We ran r2SCAN+D4 on a (010)-oriented surface of silver cadmium gallium selenide AgCd2GaSe4 (space group Cm) (slab thickness = 8.4 Å) and found that its computed band gap is 1.51 eV. When bulk AgCd2GaSe4 (phase not stated) is measured, the band gap is 1.74 eV (77 K, approximate value).
When a (11-20)-oriented surface of TlCdSbBr6 (space group P312) (slab thickness = 14.3 Å) is calculated with HISS, the computed band gap is 4.04 eV.
When TiAuAl intermetallic (space group P63/mmc) is calculated with PBEsol, the computed band gap is 0.00 eV.
We ran r2SCAN on a (111)-oriented surface of ordered Mg2Si0.25Sn0.75 (space group Pm-3m) (slab thickness = 3.8 Å) and found that its computed band gap is 0.78 eV.
We ran MS-B86bl on the cerium iridium antimonide CeIrSb (space group Pnma) and found that its computed band gap is 0.00 eV.
We ran mBEEF on a (100)-oriented surface of MgAuZn2 intermetallic (space group I4/mmm) (slab thickness = 10.1 Å) and found that its computed band gap is 0.00 eV.
When SrAs2SeS3 (space group P1) is calculated with DD-r2SCANH, the computed band gap is 2.34 eV.
When the zirconium titanium nitride Zr3TiN (space group C2/m) is calculated with PBEsol, the computed band gap is 0.00 eV.
We ran HSE06 on the (100) surface of YRuO3 (space group Pnma) (8.7 Å film) and found that its computed band gap is 1.53 eV. Measurements on bulk YRuO3 (Pnma) find a band gap of 0.07 eV (temperature dependence of resistivity).
We ran HSE06 on Co6NiAgCu4 intermetallic (space group Cm) and found that its computed band gap is 0.00 eV.
When the indium selenide InSe2 (space group C2/m) is calculated with r2SCAN50, the computed band gap is 2.80 eV.
When SnCdSTe (space group Pmmn) is calculated with TASK, the computed band gap is 0.00 eV.
We ran PBEsol on a (100)-oriented surface of Ti3PdAl2 intermetallic (space group Cmmm) (slab thickness = 7.6 Å) and found that its computed band gap is 0.00 eV.
When a (001)-oriented surface of Au2Cu intermetallic (space group I4/mmm) (slab thickness = 17.2 Å) is calculated with LDA, the computed band gap is 0.00 eV.
When Mg2CdZnSe4 (space group Cm) is calculated with evGW0@PBEsol, the computed band gap is 2.35 eV.
When SnSSe (space group Pmc21) is calculated with r2SCAN+D3(BJ) (remark: doubtful: two programs disagree under rev-vdW-DF2), the computed band gap is 0.92 eV. Experiment gives SnSSe (alloy, P-3m1) a band gap of 1.59 eV (nanostructure, diffuse reflectance).
We ran BEEF-vdW on the (100) surface of La5InSe4 (space group I4/m) (9.7 Å film) and found that its computed band gap is 0.00 eV.
We ran HSEsol on a (100) film of CaCuP2 (about 10 Å thick (on the ordered crystal's own axes)) and found that its computed band gap is 0.00 eV.
When the (001) surface of Cr3Co (space group Cmcm) (4.0 Å film) is calculated with r2SCAN (remark: doubtful), the computed band gap is 0.00 eV.
When a (11-20)-oriented surface of Rh3Co4 intermetallic (space group R3m) (slab thickness = 3.9 Å) is calculated with r2SCAN, the computed band gap is 0.00 eV.
When Pd6AgAlGa intermetallic (space group Fmm2) is calculated with r2SCAN, the computed band gap is 0.00 eV.
We ran HISS on the (110) surface of AgAlO2 (space group I-42d) (7.0 Å film) and found that its computed band gap is 3.55 eV. Experiment gives bulk AgAlO2 (β, cristobalite type) a band gap of 2.95 eV.
When RuCo4In3 intermetallic (space group P4/mmm) is calculated with PBEsol+DMFT, the computed band gap is 0.00 eV.
We ran HSE06+D3(BJ) on a sheet of HfSn2S4Se2 (space group C2/m) (1 layer) and found that its computed band gap is 1.29 eV.